Simulation summary

Q: What does HSE03 give for a (10-10)-oriented rhombohedral aluminum trifluoride surface (film thickness 7.1 Å)?
A: The CBM depth below vacuum is 3.30 eV.

Q: What does TPSS give for a (11-20)-oriented trigonal HgGeNAs surface [P3m1] (film thickness 3.9 Å)?
A: The CBM depth below vacuum is 3.52 eV.

Task: estimate the DFT (PBEsol) result for a (010)-oriented monoclinic ZnBe3STeSe2 surface [Cm] (film thickness 7.6 Å).
Answer: CBM depth below vacuum 4.19 eV

Task: estimate the DFT (PBEsol) result for a (100) film of GaAlO3 (about 12 Å thick (on the ordered crystal's own axes), with Sc for the outermost Al).
Answer: CBM depth below vacuum 3.10 eV

Task: estimate the DFT (PBE) result for a (001)-oriented monoclinic GaInO3 surface (film thickness 11.8 Å).
Answer: CBM depth below vacuum 5.95 eV

Task: estimate the HSE06@PBE result for a two-dimensional (2D) nanosheet of monoclinic Bi4S3Se3 [C2/m] (2L).
Answer: CBM depth below vacuum 5.00 eV

Task: estimate the DFT (r2SCAN) result for the (11-20) surface of wurtzite CdS [P63mc] (4.1 Å film).
Answer: CBM depth below vacuum 3.65 eV
When CdS (P63mc) is measured, the electron affinity is 4.8 eV (single crystal, photoemission).

Task: estimate the DFT (PBE) result for a (110)-oriented cubic Cu4OSe surface [P-43m] (film thickness 13.2 Å).
Answer: CBM depth below vacuum 4.68 eV

Task: estimate the PBE0@PBE result for a two-dimensional (2D) nanosheet of molybdomenite (lead(II) selenite) (1-layer-thick film).
Answer: CBM depth below vacuum 1.59 eV

Task: estimate the DFT (PBEsol) result for a two-dimensional (2D) nanosheet of Si3H (outermost H replaced by Br).
Answer: CBM depth below vacuum 4.54 eV

Q: What does revTPSS give for a (110)-oriented slab of aluminium arsenide (~14 Å thick, outermost As replaced by P)?
A: The CBM depth below vacuum is 4.54 eV.

Q: What does r²SCAN+D3(BJ) give for a (110)-oriented tetragonal KCsF2 surface [P4/mmm] (film thickness 8.6 Å)?
A: The CBM depth below vacuum is 0.35 eV.